Simulation summary

- cubic BaZrO3 (Pm-3m), -2% uniaxial strain along [001]: QSGW computed min. direct gap 5.892 eV; vs experiment: unstrained BaZrO3 (cubic perovskite, Pm-3m): smallest direct gap 4.86 eV (UV-visible transmittance)
- CaYAgTe3 (Cmcm): r²SCAN+SOC computed min. direct gap 1.085 eV
- K3Na6As2P (Immm): hybrid DFT (HSE06) computed min. direct gap 1.342 eV
- Ag3AuSe2 (R32): r²SCAN-L (remark: doubtful: the gap is so narrow that the bands may be crossed or inverted) computed min. direct gap 0.566 eV; vs experiment: Ag3AuSe2 (I4132): band gap 0.9 eV (powder, diffuse reflectance)
- GaAlNAs (Cc): TM computed min. direct gap 1.423 eV
- BeTe (P42/mnm), at 4 GPa: RS-DDH computed min. direct gap 2.849 eV; vs experiment: BeTe (F-43m) at ambient pressure: smallest direct gap 4.1 eV (298 K)
- scandium gallium aluminum nitride ScGa2AlN4 (Amm2): DD-RSH-CAM computed min. direct gap 4.205 eV
- Al2NP (P3m1): mBEEF (remark: doubtful: the gap is so narrow that the bands may be crossed or inverted) computed min. direct gap 0.110 eV
- Y2O2BrI (P4mm), +4.5% shear strain between [110] and [001]: HSE06+D3 computed min. direct gap 4.839 eV, strain-induced change in total energy 1.129 meV per atom, τ_shear 0.387 GPa
- B1 barium telluride, +1.5% biaxial strain in the (001) plane: GLLB-SC computed min. direct gap 3.692 eV
- InAl3P3As (P3m1), on the lattice of InGa3P3As: hybrid DFT (HSE06) computed min. direct gap 2.377 eV
- Sr2ZnCdO2Te2 (Cm): BEEF-vdW computed min. direct gap 1.400 eV
- AgTeO (P1), -3% biaxial strain in the (001) plane, other dimensions held: HSE12 computed min. direct gap 1.847 eV
- Mg3V2O8 (Cmce), +3.6% uniaxial strain along [001]: DFT (r2SCAN) computed min. direct gap 3.718 eV; vs experiment: unstrained Mg3V2O8 (Cmce): optical gap 3.85 eV (fundamental absorption boundary, optical absorption)
- calcium bismuth oxide CaBi2O6 (P-31m), +1% biaxial strain in the (0001) plane, other dimensions held: DSH computed min. direct gap 4.073 eV
- HfPb2GeO8 (Pmmm), on the lattice of HfSn2GeO8: r²SCAN+rVV10 computed min. direct gap 1.213 eV
- ordered Mg0.75Hg0.25S (P-43m): DD-r²SCANH+SOC computed min. direct gap 3.665 eV
- CdGa4P4Se (R3m): r²SCAN+D3(BJ)-ATM computed min. direct gap 1.734 eV
- zirconium tin platinum sulfide ZrSnPtS6 (P3m1), +2.25% shear strain between [1-100] and [0001]: rVV10 computed min. direct gap 1.139 eV
- barium calcium sulfide Ba2CaS3 (Immm), on the lattice of Ba2SrS3: hybrid DFT (HSE06) computed min. direct gap 3.280 eV
- Pb3GeS3Se (R3m), on the lattice of Pb3SnS3Se: hybrid DFT (HSE06) computed min. direct gap 1.050 eV
- yttrium scandium gallium nitride YSc2GaN4 (Pmmm), on the lattice of YSc2InN4: DFT-PBEsol computed min. direct gap 0.537 eV
- indium gallium aluminum antimonide InGa2AlSb4 (P3m1): GW (G0W0 from HSE06) computed min. direct gap 0.777 eV
- barium strontium niobium oxide Ba2SrNb2O8 (R-3m), on the lattice of Ba2SrV2O8: DD-RSH-CAM computed min. direct gap 7.721 eV
- BiAsO4 (I41/a), -1.5% biaxial strain in the (110) plane: r²SCAN0 computed min. direct gap 5.542 eV
- BaSiF6 (barium silicofluoride) (R-3): hybrid DFT (HSE06) computed min. direct gap 10.18 eV, direction-averaged hole mass mh (harmonic mean) 3.032 m₀
- ordered LaCl1.5I1.5 (P-6): DD-RSH-CAM computed min. direct gap 4.567 eV
- calcium zinc oxide CaZn7O8 (P3m1), +0.75% biaxial strain in the (10-10) plane: hybrid DFT (HSE06) computed min. direct gap 2.777 eV
- barium calcium hafnium oxide BaCaHf2O6 (Imm2): MS0 computed min. direct gap 4.620 eV
- scandium copper oxide Sc3CuO6 (P-1): DD-r²SCANH computed min. direct gap 2.521 eV
- In3AlPAs3 (Pmm2), at 2 GPa: DFT (r2SCAN) computed min. direct gap 0.917 eV
- YAgSeS (P3m1), -0.5% biaxial strain in the (0001) plane: MS-B86bl computed min. direct gap 1.961 eV